Calculated properties

MoN2 (P-6m2, #187)
functional: r²SCAN
net magnetization: 0.00 Bohr magnetons per atom

Ir2Ti6Sr7NaO24 (P1, #1)
functional: HSE06
net magnetization: 0.07 Bohr magnetons per atom

FeCo3B4 (Pm)
functional: PBEsol
net magnetization: 0.11 Bohr magnetons per atom

CuHo2KSe4 (Cmcm, #63)
functional: r2SCAN+rVV10
remark: 4f moments left out
net magnetization: 0.00 Bohr magnetons per atom

HgAg2GeTe3Se (Cm, #8)
functional: HSE06+D3
net magnetization: 0.00 Bohr magnetons per atom

SnC2O6 (R-3, #148)
functional: r2SCAN+rVV10
net magnetization: 0.00 Bohr magnetons per atom

Mo7CrF48 (Immm, #71)
functional: HSE06+D3
net magnetization: 0.00 Bohr magnetons per atom

CuGa5Se8 (C2)
functional: r²SCAN
net magnetization: 0.00 Bohr magnetons per atom

NiCoV6 (Pm-3, #200)
functional: r²SCAN
net magnetization: 0.00 Bohr magnetons per atom

Bi7Pd8RhY8 (F-43m, #216)
functional: r²SCAN
net magnetization: 0.00 Bohr magnetons per atom

post-perovskite Fe2O3 (Cmcm, #63)
functional: r2SCAN+U+rVV10
net magnetization: 0.00 Bohr magnetons per atom
experiment: Fe2O3 (γ, defect spinel, Fd-3m): saturation moment per atom 0.472 μB (4.2 K)

monoclinic MnNiLa2O6
functional: r2SCAN+U
net magnetization: 0.50 Bohr magnetons per atom
experiment: saturation moment per atom 0.424 μB (polycrystal, magnetisation at 5 K and 5 T)

Li10SiP2S12 (P1, #1)
functional: HSE06
net magnetization: 0.00 Bohr magnetons per atom

Tl2F5 (C2/c, #15)
functional: r²SCAN
net magnetization: 0.00 Bohr magnetons per atom

Sc3Fe3InGa8 (Pm-3m)
functional: r²SCAN
remark: the magnetic order is undecided
net magnetization: 0.00 Bohr magnetons per atom

Sn7Ir3 (Im-3m, #229)
functional: r²SCAN
net magnetization: 0.00 Bohr magnetons per atom

Cs2WF7 (C2/c)
functional: r2SCAN+U
remark: the magnetic order is undecided
net magnetization: 0.10 Bohr magnetons per atom

Al4Co3 (R-3m, #166)
functional: r²SCAN
remark: the magnetic order is undecided
net magnetization: 0.16 Bohr magnetons per atom

Cr3CN (Cmcm, #63)
functional: r²SCAN
net magnetization: 0.00 Bohr magnetons per atom

Cu5S4 (I-42m, #121)
functional: r²SCAN
net magnetization: 0.00 Bohr magnetons per atom

GaY2SbO7 (Imma, #74)
functional: r²SCAN
net magnetization: 0.00 Bohr magnetons per atom

HgMg3Te4 (R3m, #160)
functional: r2SCAN+rVV10
net magnetization: 0.00 Bohr magnetons per atom

GaLiGe (P63mc, #186)
functional: r²SCAN
net magnetization: 0.00 Bohr magnetons per atom

cubic BaSi2
functional: r²SCAN
net magnetization: 0.00 Bohr magnetons per atom